Simulation summary

formula, symmetry, case, lab value, functional, remark, result
rock-salt germanium carbide, -, under biaxial strain of +3% in the (001) plane, -, PBEsol, -, volume 10.6 Å³/atom
bcc iron, -, -, bulk modulus = 160 GPa (approximate), r2SCAN, -, bulk modulus K 185 GPa
Ti3W3Ir2, Pmm2, -, -, LDA, -, N(E) within ~0.2 eV of EF 0.635 states/eV per atom
Ag2CdIn intermetallic, Pmm2, -, -, SevenNet-l3i5 (machine-learned potential), -, volume 20.2 Å³/atom
TaW6Mo intermetallic, R-3m, -, -, EAM (force field), -, single-crystal elastic constant C44 137.4 GPa; VRH Poisson's ratio 0.290; polycrystalline longitudinal sound velocity 5.152 km s⁻¹; polycrystalline transverse sound velocity 2.801 km s⁻¹; Debye temperature derived from elastic moduli 368.5 K
ordered Sn0.5Si0.5O2, C222_1, under biaxial strain of +1% in the (001) plane, -, PBEsol, -, strain energy per atom -0.018 meV per atom; mean in-plane normal stress in the tension-positive convention 0.202 GPa
rubidium bromide (RbBr), Pm-3m, under biaxial strain of +2% in the (001) plane, unstrained RbBr (Fm-3m): band gap = 7.2 eV, LDA (VWN), -, theoretical Eg^dir 4.028 eV
CdZn5S6, P3m1, -, -, r2SCAN, -, lattice parameter along the a axis 3.854 Å; c 19.08 Å; density 4.273 g/cm^3; average nearest-neighbour interatomic distance 2.344 Å; shortest bond length from S to its first coordination sphere 2.321 Å; distance from sulfur to the furthest atom in its first coordination sphere 2.529 Å
Pb2InNbO6, Amm2, +1% biaxial strain in the (100) plane, -, mBJ, -, theoretical energy gap 3.60 eV
Ag4PdAuSn2, Pm, -, -, SevenNet-l3i5 (machine-learned potential), -, E_f -0.12 eV per atom
nickel indium antimonide Ni2InSb, Pmn2_1, +1.8% [001]/[010] shear strain, -, PBE, "doubtful: the k-mesh, or the interpolation on it, may be too coarse", N(E) within ~0.2 eV of EF 0.385 states/eV per atom
GaSbTe3, R3m, -, -, LDA, without LO-TO splitting, highest phonon wavenumber at q = 0 (without LO–TO splitting) 173 1/cm
germanium oxide (GeO2), C222_1, -, GeO2 (P42/mnm): volume = 9.21 Å³/atom (diffraction), SevenNet-0 (machine-learned potential), -, volume 16.9 Å³/atom
Ca4As2S, P3m1, -, -, PBEsol, -, volume 35.3 Å³/atom
Sc2PCl3, P4/mmm, +1.5% [110] uniaxial strain, -, PET-MAD-S 1.6 (machine-learned potential), -, volume 23.1 Å³/atom
magnesium nickel oxide MgNiO2, R-3m, under biaxial strain of +1.2% in the (0001) plane, -, MACE-MPA-0 (machine-learned potential), -, strain energy per atom 3.212 meV per atom; mean in-plane normal stress in the tension-positive convention 4.379 GPa